Ru₄Mn₂N(011̄1) surface [P3̄m1] by r²SCAN → γ_surf 2.24 J m⁻²
ZnSc₃C [Pm3̄m] by r²SCAN → modulus of rigidity 74 GPa, E 178 GPa
vulcanite cupric telluride by rev-vdW-DF2 → density ρ 7.00 g/cm3, DOS at EF 0.383 per eV per atom; vs lab value: density 7.1 g/cm³
V₂ZrCrO₆ [R3], temperature: 300 by Boltzmann equation in r2SCAN → average phonon linewidth-to-frequency ratio at room temperature from the Boltzmann transport equation with r2SCAN 0.98 %, wave-like tunneling fraction of the lattice thermal conductivity at room temperature from the Boltzmann transport equation with r2SCAN 1.36 %
Cd₂Sr₃O₅ [R3̄m] by HSE → computed minimum direct energy gap 3.41 eV
calcium neptunate [Cmmm], temperature: 300 by r2SCAN+U → four-phonon contribution to the total scattering rate of heat-carrying phonons at room temperature (BTE, r2SCAN+U) 9.0 %, mean free path at which the normalized cumulative κph reaches 0.5 at room temperature in r²SCAN+U BTE calculations 24.3 nm
Ag₃CuMg₄Sb₄ [Cc] by r²SCAN → atomic volume 21.7 Å³/atom
Os₂FeSrBa₄O₁₂ [P4] by r2SCAN+U → density ρ 7.30 g/cm3, energy above the lowest-energy combination of other phases 31 meV atom⁻¹
Ga₂GeSe [P4̄m2] by HSE → computed bandgap energy 0.75 eV
IrLi₂ [P6/mmm] by r2SCAN+rVV10 → formation energy -0.16 eV atom⁻¹
SnAl₂O₅ [Cm], temperature: 300, grain: 20 by r²SCAN → r2SCAN Boltzmann-transport lattice thermal conductivity κl along the best-conducting direction at room temperature 38.79 W/m·K, r2SCAN-BTE orientationally averaged lattice thermal conductivity at room temperature in the isotopically pure limit 24.10 W/m·K, four-phonon scattering fraction for heat-carrying modes at room temperature from the Boltzmann transport equation with r2SCAN 4.5 %, phonon mean free path at 50% cumulative lattice thermal conductivity at room temperature (BTE, r2SCAN) 66.9 nm, lattice thermal conductivity κa at room temperature from r2SCAN BTE calculations 14.60 W/m·K, r2SCAN lattice thermal conductivity κL in the b direction at room temperature from the phonon Boltzmann equation 38.79 W/m·K
Nd3GeS2 [Immm], (105) surface by r²SCAN → γ_surf 0.79 J m⁻²
Cs₂TeSeS [Cc] by r2SCAN+rVV10 → bulk modulus 16 GPa
PtMnO₄ [P2/c] by r2SCAN+U → bulk modulus 237 GPa
Sn2Sb [P-3m1], (12-31) surface by r2SCAN+rVV10 → work function Φ 4.33 eV
Hg₂MgCs₂Te₄ [C2/c], temperature: 300 by Boltzmann equation in r2SCAN+rVV10 → average phonon linewidth-to-frequency ratio at room temperature from the Boltzmann transport equation with r2SCAN 30.99 %
K3CuO3 [P-1], (111) surface by r2SCAN+U → γ_surf 0.30 J m⁻²
SrBeAlB₂O₆F [R3] by r²SCAN → atomic volume 13.0 Å³/atom
chalcopyrite CdGeAs2 [I-42d] by HSE → computed minimum direct energy gap 0.44 eV, bandgap calculated with spin–orbit coupling (SOC) 0.38 eV, density ρ 5.49 g/cm3, energy above the lowest-energy combination of other phases -24 meV atom⁻¹; vs lab value: band gap 0.57 eV, density 5.6 g/cm³ (chalcopyrite, 298 K, crystalline)
Pb₂Nb₂Te [P4/nmm] by r2SCAN+rVV10 → bulk modulus 51 GPa
Cd2ZnSe3 [Imm2] by r2SCAN's bands fitted to HSE06's (with spin-orbit coupling) → HSE06 band gap of the underlying bands, including spin–orbit coupling 1.60 eV
IrPd2Ag [R-3m] by r²SCAN → bulk modulus 195 GPa
magnesium polonide [F4̄3m] by r²SCAN → formation energy -0.78 eV atom⁻¹
TaAu₂CuSe₄ [P4̄2m] by r²SCAN → bulk modulus 34 GPa